Calculated properties

VFe<sub>2</sub>Co [#123], ε = +1.5% along [100], all other strain components zero by DFT-PBEsol (remark: doubtful) → magnetization M 1.10 μ_B/atom
NdFeO3 [Pm-3m], at 20 GPa by DFT-PBEsol (remark: not the ground state) → magnetization M 1.14 μ_B/atom
ordered MnGeSeTe<sub>0.5</sub>S<sub>0.5</sub> [#6] by optB88-vdW (remark: not the ground state) → magnetization M 1.23 μ_B/atom
ordered W<sub>0.5</sub>Mo<sub>0.5</sub>Co<sub>3</sub> [#187] by WC → magnetization M 0.16 μ_B/atom
NiCl<sub>2</sub>, nanosheet by DFT (r2SCAN) → magnetization M 0.67 μ_B/atom
Re<sub>2</sub>FeCu [#25] by vdW-DF-cx → magnetization M 0.36 μ_B/atom
FeSbO<sub>4</sub> [#22], +2.4% (100) biaxial strain by r2SCAN+rVV10 → magnetization M 0.00 μ_B/atom
MnS [#119], -2% (001) biaxial strain by DFT-PBE → magnetization M 0.00 μ_B/atom
ThCr2Si2-type BaCo<sub>2</sub>As<sub>2</sub> by MS2 → magnetization M 0.19 μ_B/atom
MnPS<sub>3</sub> [#12], -3% (001) biaxial strain by rev-vdW-DF2 → magnetization M 0.00 μ_B/atom
PdNi [#166], -0.75% (0001) biaxial strain by revTPSS → magnetization M 0.51 μ_B/atom
NaCoF<sub>4</sub> [#65] by HSEsol → magnetization M 0.67 μ_B/atom
WVO<sub>4</sub> [#119], keeping the TiVO<sub>4</sub> lattice by DFT-PBE → magnetization M 0.41 μ_B/atom
Ba<sub>2</sub>FeTaO<sub>6</sub> [#123], magnetic moments reversed on every other (001) plane by DFT-PBE → magnetization M 0.00 μ_B/atom
Ni2MnGa [Fm-3m] by DFT-PBEsol → magnetization M 0.99 μ_B/atom; vs experiment: saturation moment per atom 1.04 μB (L21, spontaneous magnetisation at 4.2 or 5 K)
ordered MnGa<sub>0.5</sub>Al<sub>0.5</sub>Sn [#99], magnetic moments reversed on every other (100) plane by DFT-PBE → magnetization M 0.00 μ_B/atom
Heusler TiCo<sub>2</sub>Sn [#225], 4.5 GPa by DFT-PBE → magnetization M 0.50 μ_B/atom; vs experiment: TiCo2Sn (L2_1 Heusler, Fm-3m) at ambient pressure: saturation moment per atom 0.4925 μB (5 K, SQUID magnetometry)
Hf<sub>2</sub>TiCrN<sub>4</sub> [#10], +1.5% (100) biaxial strain by DFT-PBEsol → magnetization M 0.14 μ_B/atom
FeCoPtNi [#47], +1.6% (001) biaxial strain by DFT-PBEsol → magnetization M 1.43 μ_B/atom; vs experiment: unstrained Fe0.25Co0.25Ni0.25Pt0.25 (alloy, Fm-3m): saturation moment per atom 1.464 μB (magnetization isotherm at 50 K)
Ba<sub>2</sub>TiFeO<sub>6</sub> [#123], keeping the Sr<sub>2</sub>TiFeO<sub>6</sub> lattice by DFT-PBE → magnetization M 0.33 μ_B/atom
CrSBr [#59], under uniaxial strain of +0.8% in the [001] direction by rev-vdW-DF2 → magnetization M 1.00 μ_B/atom; vs experiment: unstrained CrSBr (orthorhombic layered van der Waals, Pmmn): saturation moment per atom 0.9167 μB (single crystal, in a saturating field, magnetization)
InMnO<sub>3</sub> [#194], -0.8% (0001) biaxial strain by TPSS (remark: not the ground state) → magnetization M 0.76 μ_B/atom
KMgNiO<sub>6</sub>I [#149], +1.2% (0001) biaxial strain by DFT (r2SCAN) → magnetization M 0.20 μ_B/atom
TiCoPtAl [#47] by DFT (r2SCAN) → magnetization M 0.33 μ_B/atom